Calculated properties

r2SCAN+U gives NdFeO3 (Pnma) (remark: 4f moments left out) a largest atomic moment of 3.93 μB, a magnetisation of 0.00 T and a lead of parallel spins over the best other order of -227 meV per magnetic atom. In experiments on it, the ordered moment is 4.57 μB (for Fe, 43 K, neutron powder diffraction) and the saturation magnetisation is 0.006195 T (weak ferromagnetism of canted antiferromagnet).
r2SCANh predicts that the copper scandium sulfide CuScS2 (P3m1, trigonal) has a net moment of 0.0 μB/atom.
a study of an altermagnet's splitting in HSE06 (with r2SCAN+U's k-mesh correction) gives the indium chromium oxide InCrO3 (Pnma, orthorhombic) (remark: from a coarse k-mesh) a mean altermagnetic splitting in HSE06 of 0.019 eV.
r2SCAN meta-GGA predicts that the cadmium cobalt oxide Cd2Co3O8 (C2/m, monoclinic) has a volume of 11 Å³/atom.
r2SCAN meta-GGA gives FeAsP (P2/m, monoclinic) a net moment of 0.0 μB/atom.
r2SCAN meta-GGA predicts that Mg3Ni2In12 (I4/mmm) has an energy of formation of -0.1 eV/atom.
r2SCAN meta-GGA gives the sodium iron titanium oxide Na2FeTiO4 (P2/m, monoclinic) an energy of formation of -2.3 eV/atom.
r2SCAN meta-GGA gives the barium cobalt oxide Ba4CoO5 (Cmcm, orthorhombic) a net moment of 0.0 μB/atom.
r2SCAN meta-GGA predicts that Ba2NH (R-3m, rhombohedral) has a density of 5.01 g/cm³, an energy above competing phases of 13 meV/atom and a cohesive energy of 3.47 eV/atom.
GGA-PBE predicts that the lanthanum platinum boride LaPt4B4 (P4_2/n, tetragonal) has a volume of 14 Å³/atom.
PBE0 predicts that Ba5Pb11F32 (Pm) has a calculated band gap of 6.5 eV.
HSE06 hybrid DFT gives As2S3 (P6_3cm, hexagonal) a calculated band gap of 2.3 eV. Experimentally, As2S3 (amorphous) has an optical gap of 2.32 eV (298 K, Tauc gap).
r2SCAN meta-GGA predicts that LiAuS2 (P42/mmc) has a density of 5.50 g/cm³, an energy above competing phases of 46 meV/atom and a cohesive energy of 3.31 eV/atom.
r2SCAN meta-GGA predicts that intermetallic Cs4Li2In2Pb7 (C2, monoclinic) has a density of 5.71 g/cm³, an energy above competing phases of 34 meV/atom and a cohesive energy of 2.35 eV/atom.
r2SCAN+U+rVV10 gives the rubidium iron chloride RbFe2Cl6 (Fm-3m, cubic) a net moment of 0.1 μB/atom.
r2SCAN meta-GGA gives the lithium titanium manganese hydride LiTiMnH6 (F-43m, cubic) a volume of 6 Å³/atom.
r2SCAN+U gives MgSb2O6 (P-31m) a density of 5.75 g/cm³ and an energy above competing phases of 72 meV/atom. Experiment gives MgSb2O6 (bystromite, P42/mnm) a density of 5.7 g/cm³ (natural mineral).
r2SCANh predicts that the barium hafnium titanium oxide Ba4HfTi3O12 (R-3m, rhombohedral) has a calculated band gap of 3.5 eV.
r2SCAN meta-GGA gives the lanthanum copper ruthenium oxide La2CuRuO6 (P-1, triclinic) a volume of 12 Å³/atom.
GGA-PBE predicts that Rb2NaCoH6 (Fm-3m) has a density of 3.11 g/cm³, an energy above competing phases of -76 meV/atom and a cohesive energy of 2.31 eV/atom.
r2SCAN+U predicts that the lithium chromium vanadium fluoride LiCrVF6 (P312, trigonal) has a volume of 11 Å³/atom.
r2SCAN meta-GGA gives CaBiF7 (P21) a density of 4.41 g/cm³, an energy above competing phases of -31 meV/atom and a cohesive energy of 3.91 eV/atom.
r2SCAN meta-GGA predicts that MnCr2V3O6(OH)6 (P1, triclinic) has a largest atomic moment of 3.83 μB, a magnetisation of 0.00 T and a lead of parallel spins over the best other order of -6 meV per magnetic atom.
r2SCAN+rVV10 gives Hf4Ge2Te3 (P6_3/mmc, hexagonal) a net moment of 0.0 μB/atom.